Simulation summary

According to PBEsol, HfTi₂MoO₈ (Imm2) has an electronic DOS in a window of about ±0.4 eV centered on the Fermi energy of 0.320 states/eV per atom, a near-EF spin polarization of 58.34 % and a maximum spin magnetic moment on a single atom of 1.341 μB. At the PBE level, Al2PCl (Pmn21) (remark: doubtful) shows a mean atomic volume of 27.3 Å^3/atom. According to PET-OMat-S (machine-learned potential), Pb₃Se₂Te (P-3m1) has an E_f of -0.51 eV per atom. According to HSE06@PBE, YGaAl₂O₆ (R32) (biaxial ε∥ = +2%, (0001) plane) has a calculated direct band gap of 4.013 eV. At the r2SCAN level, rutile titanium(IV) oxide shows a mean atomic volume of 10.4 Å^3/atom. In the lab, it shows a volume of 10.39 Å³/atom (300 K, diffraction). According to PBE, CoAuSe₄ (P2₁/c) has an electronic DOS in a window of about ±0.4 eV centered on the Fermi energy of 0.537 states/eV per atom. According to PET-OMAD-S (machine-learned potential), delafossite silver indium oxide (R-3m) (ε_biax = -3.6% in the (10-10) plane, all other strains zero) (remark: without LO-TO splitting) has an ω_max(Γ) of 684 cm^-1. Experiment gives unstrained AgInO2 (3-layer polytype, R-3m) a highest zone-centre phonon of 614 cm⁻¹ (powder, Raman). At the GFN1-xTB (tight binding) level, W₂Mo₂Se₇Te (P3m1) (remark: doubtful: it relaxed to a cell whose proportions differ from the given one's by over 8%) shows a c13 of 13.71 GPa, a c33 of 93.32 GPa, a c44 of 13.33 GPa and a Voigt-Reuss-Hill Poisson ratio ν_VRH of 0.238. At the PET-OMat-S (machine-learned potential) level, B2 CoFe shows an energy per atom referenced to the Cmmm structure of -43.07 meV atom⁻¹. According to PBEsol, LuGe₂TaO₆ (P4/mmm) has an E_f of -1.94 eV per atom. At the PBEsol level, GeSi4C5 (P3m1) shows a directional harmonic mean hole mass ⟨1/mh*⟩⁻¹ of 0.565 m_e. At the PBE level, yuanjiangite (AuSn) shows an electronic DOS in a window of about ±0.2 eV centered on the Fermi energy of 0.317 states/eV per atom and a ⟨vF⟩ of 11.41 10⁵ m/s. At the PBEsol level, caesium nickel chloride (P6₃/mmc) (-1.2% uniaxial deformation along [0001]) shows a calculated electronic band gap of 0.85 eV. Experimentally, unstrained CsNiCl3 (P63/mmc) has an optical gap of 3.51 eV (powder, diffuse reflectance). At the EAM (force field) level, Ta₇Fe₆ (R-3m) shows a mean atomic volume of 14.4 Å^3/atom. At the EAM (force field) level, W₂Mo (Fmmm) (remark: without LO-TO splitting) shows an ω_max(Γ) of 244 cm^-1. According to PBEsol, FeCoPtNi (Pmmm) has an electronic DOS in a window of about ±0.2 eV centered on the Fermi energy of 0.727 states/eV per atom, a near-EF spin polarization of -47.11 % and a maximum spin magnetic moment on a single atom of 2.885 μB. At the PET-MAD-S 1.6 (machine-learned potential) level, Li4CaB2O6 (Pnnm) (+1.5% biaxial strain in the (100) plane) shows an elastic strain energy of 1.837 meV atom⁻¹ and an average in-plane stress (tensile positive) of 1.960 GPa. According to r2SCAN, Heusler TiFe2Sn (Fm-3m) (-2.4% biaxial strain in the (001) plane) has a mean atomic volume of 13.0 Å^3/atom. In experiments on unstrained TiFe2Sn (Fm-3m), the volume is 13.96 Å³/atom (diffraction). At the r2SCAN level, AgTaS₃ (R3c) shows an E_f of -0.72 eV per atom. According to GFN1-xTB (tight binding), fluorite-type CoSi2 (Fm-3m) (+3% biaxial strain in the (001) plane) has a mean atomic volume of 14.0 Å^3/atom. Experimentally, unstrained CoSi2 (Fm-3m) has a volume of 12.87 Å³/atom (diffraction). At the PBE+D3(BJ) level, ordered Ge₀.₅Si₀.₅C (R3m) (remark: doubtful) shows a cell length c of 20.69 Å. According to WC, a sheet of SnSSe (remark: doubtful) has an EA of 5.56 eV. At the r2SCAN level, ordered AlAs₀.₅Sb₀.₅ (R3m) shows a directional harmonic mean hole mass ⟨1/mh*⟩⁻¹ of 0.256 m_e. According to SCAN, wurtzite InN (P63mc) has a mean atomic volume of 15.6 Å^3/atom. In the lab, it shows a volume of 15.39 Å³/atom (diffraction).